{"compound": "hexagonal KBe3MnF9", "space_group": "P-6c2, No. 188", "method": "PBE+U", "magnetic moment [μB/atom]": 0.36}
{"compound": "cubic ScIrCoGe", "space_group": "F-43m, No. 216", "system": "P = 20 GPa", "method": "r2SCAN", "magnetic moment [μB/atom]": 0.25}
{"compound": "tetragonal Mn3Fe3Co2Ni2", "space_group": "P4mm, No. 99", "method": "optB88-vdW", "remark": "doubtful", "magnetic moment [μB/atom]": 0.79}
{"compound": "monoclinic NaBa2Fe2N3", "space_group": "C2/c, No. 15", "method": "MVS", "magnetic moment [μB/atom]": 0.00}
{"compound": "hexagonal UHg2", "space_group": "P6/mmm, No. 191", "system": "(0001) in-plane biaxial strain of +3.6%", "method": "HSE06", "magnetic moment [μB/atom]": 1.14}
{"compound": "orthorhombic BaCoO2", "space_group": "Cmme, No. 67", "system": "(010) in-plane biaxial strain of -1.5%", "method": "r2SCAN", "magnetic moment [μB/atom]": 0.00}
{"compound": "triclinic Cr2TaNb2N5", "space_group": "P1, No. 1", "method": "HSE06", "magnetic moment [μB/atom]": 0.42}
{"compound": "rhombohedral GdKSe2", "space_group": "R-3m, No. 166", "system": "constrained to the GdTlSe2 lattice", "method": "WC", "magnetic moment [μB/atom]": 1.75}
{"compound": "cubic Mn4Ir3PtSn4", "space_group": "P-43m, No. 215", "system": "up-up-down-down magnetic structure", "method": "BLYP", "magnetic moment [μB/atom]": 0.00}
{"compound": "CoFe", "space_group": "C2/m", "method": "LDA", "magnetic moment [μB/atom]": 0.00, "expt.": "Fe0.5Co0.5 (Pm-3m): saturation moment per atom 2.42 μB (magnetization)"}
{"compound": "trigonal LaMnSbO6", "space_group": "P312, No. 149", "system": "P = 6 GPa", "method": "HISS", "magnetic moment [μB/atom]": 0.33}
{"compound": "tetragonal CrFe2ZnN", "space_group": "P4/mmm, No. 123", "method": "PBEsol", "magnetic moment [μB/atom]": 0.63}
{"compound": "tetragonal Ti5Pb4", "space_group": "I4/mmm, No. 139", "method": "PBEsol", "magnetic moment [μB/atom]": 0.08}
{"compound": "half-Heusler ErNiBi", "space_group": "F-43m, No. 216", "method": "PBEsol+U+SOC", "magnetic moment [μB/atom]": 0.95}
{"compound": "trigonal Rh3Ni2Cu", "space_group": "P3m1, No. 156", "method": "vdW-DF", "magnetic moment [μB/atom]": 0.40}
{"compound": "tetragonal GdYIn2Al4", "space_group": "P4/mmm, No. 123", "method": "r2SCAN+SOC", "magnetic moment [μB/atom]": 0.88}
{"compound": "rhombohedral CaLa2RhO6", "space_group": "R-3, No. 148", "method": "PBEsol", "magnetic moment [μB/atom]": 0.10}
{"compound": "tetragonal HfTa2Fe3", "space_group": "P4/mmm, No. 123", "method": "LDA", "magnetic moment [μB/atom]": 0.30}
{"compound": "CrCo2Ge Heusler alloy", "system": "(110) in-plane biaxial strain of -4.5%", "method": "MVS", "magnetic moment [μB/atom]": 1.01}
{"compound": "tetragonal Ru2CoPt4Al", "space_group": "P4/mmm, No. 123", "method": "HISS", "remark": "not the ground state", "magnetic moment [μB/atom]": 0.73}
{"compound": "RuCuF6", "space_group": "P-31c", "system": "on the lattice of RuAgF6", "method": "r2SCAN", "magnetic moment [μB/atom]": 0.38}
{"compound": "Mn5B2", "space_group": "C2/c", "method": "HSE12s", "magnetic moment [μB/atom]": 2.83}
{"compound": "trigonal Fe3Pt2Ni", "space_group": "P3m1, No. 156", "method": "HSE06", "magnetic moment [μB/atom]": 1.88}
{"compound": "tetragonal U2Ir2In", "space_group": "P4/mbm, No. 127", "method": "PBEsol", "magnetic moment [μB/atom]": 0.18}
{"compound": "Ba2LaRuO6", "space_group": "R-3", "system": "+2% uniaxial strain along [0001]", "method": "mBJ", "magnetic moment [μB/atom]": 0.30}
{"compound": "MnFe3N4", "space_group": "P-43m", "method": "PBEsol", "magnetic moment [μB/atom]": 0.06}
{"compound": "cubic Ba2SrRuO6", "space_group": "Fm-3m, No. 225", "method": "PBEsol+SOC", "magnetic moment [μB/atom]": 0.19}
{"compound": "cubic RbKNaCuF6", "space_group": "F-43m, No. 216", "method": "r2SCAN", "magnetic moment [μB/atom]": 0.20}
{"compound": "Mn2CuPb", "space_group": "F-43m", "method": "PBEsol+SOC", "magnetic moment [μB/atom]": 0.11}
{"compound": "IrCo4Al2", "space_group": "R3m", "method": "PBEsol", "magnetic moment [μB/atom]": 0.72}
{"compound": "monoclinic FeCoPd4", "space_group": "P2_1/m, No. 11", "method": "PBEsol", "magnetic moment [μB/atom]": 1.03}
{"compound": "tetragonal Rb2MgMnF6", "space_group": "P4/mmm, No. 123", "method": "HSE06", "remark": "not the ground state", "magnetic moment [μB/atom]": 0.50}